Computed values

1. NiSi2 (Fm-3m): DFT-PBEsol (remark: without LO-TO splitting) highest phonon wavenumber at q = 0 (without LO–TO splitting) 330 1/cm
2. HfNb3N4 (Pmm2): DFT-r2SCAN density of states N(E) averaged over approximately EF ± 0.4 eV 0.308 states/eV per atom, energy relative to the ordered Imm2 structure 1.076 meV per atom
3. Sc3InGa2N6 (Cm), ε_biax = -0.75% in the (001) plane: DFT-PBEsol a 16.00 Å, b-axis lattice constant 3.126 Å, c 5.444 Å, volumetric mass density 6.109 g/cc, mean nearest-neighbour distance 2.171 Å, d_min(Ga–first shell) 2.134 Å
4. VP2O7 (P21/c): RPBE maximum atom-resolved spin moment 1.014 Bohr magnetons
5. Ni2Sn (P63/mmc), pressurized to 10 GPa: DFT (LDA) density of states N(E) averaged over approximately EF ± 0.2 eV 0.561 states/eV per atom
6. YScGa2O6 (P21/c), ε_biax = -1% in the (001) plane: DFT-PBEsol maximum first-shell bond length around oxygen 2.238 Å, lattice strain perpendicular to the (001) planes 1.321 %
7. TiIr2PtSi4 (Pm), [010] axis strained by -3%, remaining dimensions unchanged: optB88-vdW density of states N(E) averaged over approximately EF ± 0.2 eV 0.477 states/eV per atom
8. SrZrO2Se (P4/mmm): DFT-PBEsol ΔHf -2.60 eV/atom
9. VNbCSi (R3m): DFT-PBE ΔHf -0.43 eV/atom
10. LaPdSn (F-43m): MACE-MPA-0 (machine-learned potential) ΔHf -0.85 eV/atom
11. KLi2AsO4 (I-42m): PBE+D3(BJ) (remark: doubtful) hole conductivity effective mass (directional harmonic mean) 2.850 m0
12. NaAuRe2O8 (I-4): DFT-r2SCAN a 5.378 Å, c 11.49 Å, volumetric mass density 7.196 g/cc, mean nearest-neighbour distance 1.872 Å
13. GaAlB2N4 (Amm2), +2% uniaxial strain along [100]: DFT-r2SCAN hole conductivity effective mass (directional harmonic mean) 0.611 m0, strain energy Es 4.764 meV per atom, uniaxial stress (tension positive) 9.311 GPa
14. In2Al2N3P (Pmm2), ε_biax = +2.25% in the (001) plane: DFT-r2SCAN calculated bandgap energy 0.00 eV
15. La3Mn5TiO14 (P321): PBE+U net magnetization 0.87 Bohr magnetons per atom
16. SiGe (R-3m), -2% biaxial strain in the (0001) plane: SevenNet-l3i5 (machine-learned potential) (remark: without LO-TO splitting) highest phonon wavenumber at q = 0 (without LO–TO splitting) 468 1/cm [measured: Si0.5Ge0.5 (diamond-type random alloy, Fd-3m): highest zone-centre phonon = 490 cm⁻¹ (film, 300 K, Raman scattering)]
17. ZrSi2O6 (C222), -1% uniaxial deformation along [100]: DFT-PBE calculated bandgap energy 5.01 eV
18. cubic CsO4Cl (F-43m): PW91 softest optical mode frequency at q = 0 (negative if unstable) 65.96 1/cm
19. YAgOS (I-4m2): HSE03 calculated Eg^dir 2.071 eV
20. YSi2NbO8 (I-4), ε_biax = +1.5% in the (100) plane, all other strains zero: DFT-PBEsol (remark: doubtful: the k-points may have missed a band edge, or a crossing of bands) electron band mass 5.36 m0
21. BaSrTi2O6 (P4/mmm), ε_biax = +1.5% in the (001) plane: rigid-ion Morse (force field) strain energy Es 3.833 meV per atom, average of the two in-plane principal stresses (tension taken as positive) 3.224 GPa
22. InAlP2 (P-4m2), on the lattice of GaAlP2: DFT-r2SCAN elastic constant C33 153.4 GPa, elastic constant C44 50.84 GPa
23. Fe5Pt3Ni2 (P4/mmm), at 5 GPa: DFT-PBEsol net magnetization 1.57 Bohr magnetons per atom
24. WTeMo2O12 (Cm), ε_biax = -1.5% in the (001) plane: optB88-vdW mean atomic volume 14.1 Å3/atom